Calculated properties

r²SCAN run on GaAl2AsSb2(010) in Imm2, 12.7 Å film finished: surface energy = 0.7 J m-2
HSE06@PBE run on Mg2SnSiN4 in I-4 finished: calculated largest E_g near the Fermi energy = 3.229 eV, calculated energy of the lowest unoccupied state relative to the highest occupied state = 3.229 eV
GGA-PBEsol run on BaSrTi2O6 in Pm, neutral Ti vacancy, 30-atom cell finished: average outward displacement of the defect's nearest neighbors = 0.122 Å, maximum host-atom displacement = 0.212 Å
r²SCAN run on W2Se3Te in Pmn21, ultrathin sheet, 2 layers finished: reciprocal of the direction-averaged inverse hole effective mass = 0.469 m₀
GGA-PBEsol run on Ag3PO4 in P-43n finished: lattice parameter along the a axis = 5.979 Å; vs experiment: a = 6.026 Å (diffraction)
r²SCAN run on MgZnSSe in P3m1 finished: volume = 23 Å^3/atom
LDA run on Ti3Co3Ge2Si in P3, Ga_{Ge} (next to 6 Co and 3 Ti), 1 in 6 finished: DOS within ~0.4 eV of E_F = 0.761 states/eV per atom
GGA-PBEsol run on bixbyite Y2O3, H_{i}^{0}, 40-atom cell finished: maximum host-atom displacement = 0.307 Å
GGA-PBEsol run on palladosilicide (Pd2Si), Ge_{Si} (site 1 of 2), 16.7% Ge finished: lattice parameter along the a axis = 6.505 Å, unit-cell parameter c = 3.442 Å, average bond length at the dopant site (9 nearest neighbors) = 2.625 Å, volumetric strain based on volume per atom = 1.063 %
PET-OMAD-S (machine-learned potential) run on WMoO6 in P4cc, V substituting for Mo, 1 in 4 finished: substitution energy = 0.6 eV
WC run on Al3P2As in Imm2, (010) surface, 17.8 Å film (remark: doubtful: it includes the strain energy of another functional's geometry) finished: surface energy = 1.0 J m-2
HSE06@PBE run on ZrSiO4 in I-4m2, (100) surface, 5.6 Å film finished: calculated E_gap = 5.0 eV; vs experiment: bulk ZrSiO4 (body-centred tetragonal, I41/amd): band gap = 6.5 eV (approximate experimental value)